The (001) face of In2Sc4O (I4/mmm) (22.6 Å film) was studied in HSE06 hybrid DFT, where its calculated band gap equals 0.00 eV.

Au substituting for Ni in BaH2Ni3V2O10 (R-3m) (1 in 6) was studied in PBEsol+DMFT (remark: not the ground state), where its largest lasting moment of a d shell in the paramagnet equals 1.846 μB and its largest instantaneous moment of a d shell equals 1.892 μB.

Within rev-vdW-DF2, Bi2AuF12 (P-1) is found to have an energy of formation of -1.69 eV/atom.

Within GGA-PBEsol, Ir2NbTiY (I-4m2) is found to have a bulk modulus of 170 GPa.

Within GGA-PBEsol, a Ru_{In} center in thortveitite-type indium germanate (C2/m) (1 in 6) is found to have a substitution energy of 3.36 eV.

A Sn_{Sb} center in AlIn2P2Sb (Cm) (1 in 5) was studied in optB88-vdW (remark: doubtful), where its net spin moment of the cell equals 0.000 μB and its largest spin moment on one atom equals 0.000 μB.

The (110) surface of MgPtNiAl (F-43m) (17.0 Å film) was studied in r2SCAN meta-GGA, where its surface energy equals 1.37 J/m2.

Within HSE06 hybrid DFT, the (100) face of trirutile WNbLiO6 (9.4 Å film) is found to have a calculated smallest direct gap of 4.434 eV.

The (101) face of Zr4HfC4 (I4/m) (11.8 Å film) was studied in optPBE-vdW, where its density of states within about 0.2 eV of the Fermi level equals 0.415 states/eV per atom.

Within vdW-DF2, MoSrF6 (C2) is found to have a net moment of 0.25 μB/atom.

Within GGA-PBEsol, a V_{As}^× center (site 1 of 2) in In7P2As2Sb3 (P1) (28-atom cell, from the pure elements) is found to have a defect formation energy of 2.32 eV.

PtNi4U (R3m) was studied in MACE-MPA-0 (machine-learned potential), where its energy of formation equals -0.31 eV/atom.

A Pd_{Al} center (4-fold site) in brownmillerite-type dicalcium aluminate (1 in 8) was studied in r2SCAN meta-GGA, where its lattice constant a equals 14.92 Å, its lattice constant b equals 5.317 Å, its lattice constant c equals 5.206 Å, its mean distance from the doped site to its 4 nearest neighbours equals 2.009 Å and its change in volume per atom equals 1.705 %.

The (010) face of Ga5Co6Hf (Cmmm) (12.2 Å film) was studied in r2SCAN meta-GGA, where its largest spin moment on one atom equals 1.568 μB.

Cl substituting for O in Ra2ScPtO6 (Fm-3m) (1 in 24) was studied in r2SCAN meta-GGA, where its density of states within about 0.4 eV of the Fermi level equals 0.514 states/eV per atom.

Experiment gives NiO (Fm-3m) a band gap of 4.0 eV (rocksalt (cubic)) and an ordered moment of 1.8 μB (for Ni, neutron diffraction). Within HSE06 hybrid DFT, cubic nickel(II) oxide (remark: not the ground state) is found to have a calculated widest gap near the Fermi level of 3.064 eV, a calculated gap between filled and empty levels of 3.064 eV and a largest spin moment on one atom of 1.757 μB.

Within HSE06 hybrid DFT, Al5PSb4 (I-4) (remark: doubtful: it includes the strain energy of another functional's geometry) is found to have an energy of formation of -0.36 eV/atom.

Within MACE-MPA-0 (machine-learned potential), PtRhMnMg (F-43m) is found to have a lowest optical phonon at the zone centre (negative if imaginary) of 148.5 cm⁻¹.

Within HSE06 hybrid DFT, a Nb_{Sc} center (8-fold site) in Sc5Ge3 (P63/mcm) (10% Nb) is found to have a density of states within about 0.4 eV of the Fermi level of 0.426 states/eV per atom.

A sheet of Sn2S3Se was studied in HSE06 hybrid DFT, where its calculated widest gap near the Fermi level equals 2.084 eV and its calculated gap between filled and empty levels equals 2.084 eV.

Within SOGGA, a (101) film of WTi2Si2 (about 11 Å thick (on the ordered crystal's own axes)) is found to have a work function of 3.99 eV.

A Hf_{Ir}^× center in Au3Ir2Hf3 (P-62m) (24-atom cell, from the pure elements) was studied in GGA-PBEsol (remark: doubtful), where its defect formation energy equals 3.27 eV.

Within r2SCAN+rVV10, a V_{S}^× center (site 3 of 4) in K2B2S7 (P-1) (44-atom cell, from the pure elements) is found to have a defect formation energy of 0.81 eV.

Within HISS, the (100) face of NiCoLaAs2 (I-4m2) (8.1 Å film) is found to have a calculated band gap of 0.00 eV.